According to hybrid DFT (HSE06), CsLiO in P4/nmm (remark: doubtful) has a harmonic mean of the directional hole effective masses of 1.966 m₀.
According to DFT-PBEsol, CdHgZn2O4 in R3m (remark: without LO-TO splitting) has an ω_max(Γ) of 558 cm-1.
According to DFT (r2SCAN), PdSrH6 in R-3m, No. 166 (remark: without LO-TO splitting) has an ω_max(Γ) of 2036 cm-1.
According to TASK, Al2Ga4P3As3 in P-4m2, No. 115 (ε_[100] = +4.5%, uniaxial) has a calculated Eg (direct) of 1.856 eV.
At the TASK level, NiPbO3 in R-3 shows a calculated Eg (direct) of 1.405 eV.
At the HSEsol level, PdSrH4 in Immm, No. 71 ([001]–[100] shear strain: +4.5%) shows a calculated E_gap of 2.11 eV.
At the optB86b-vdW level, Sn5Si2C in P3m1, No. 156 (4 GPa) shows an average DOS within approximately ±0.2 eV of the Fermi level of 0.277 states/eV per atom.
According to DFT (r2SCAN), WNbTa2Se6 in R3, No. 146 (remark: doubtful: it relaxed to a cell whose proportions differ from the given one's by over 8%) has an average DOS within approximately ±0.2 eV of the Fermi level of 0.657 states/eV per atom, a C11 of -29.81 GPa, a C12 of 243.6 GPa, a C13 of 117.2 GPa, a C33 of 186.8 GPa and a C44 of 77.08 GPa.
At the PET-OMAD-S (machine-learned potential) level, In4AlP5 in R3m shows a volume of 24.4 Å^3/atom.
At the DFT (r2SCAN) level, LaN in P63/mmc, No. 194 shows a volume of 18.4 Å^3/atom. In experiments on LaN (Fm-3m), the volume is 18.62 Å³/atom (diffraction).
According to PET-OMAD-S (machine-learned potential), L12 Al3Ti has a longitudinal sound velocity vl (polycrystalline) of 7.122 km/s, an aggregate shear-wave velocity VS of 4.115 km/s and a Debye characteristic temperature from elastic data of 546.7 K. Experimentally, Al3Ti (I4/mmm) has a Debye temperature of 681 K (single crystal, 295 K, from elastic constants, ultrasonic velocities).
At the r²SCAN+SOC level, In2Ga4As3Sb3 in P3m1 shows a volume of 27.7 Å^3/atom.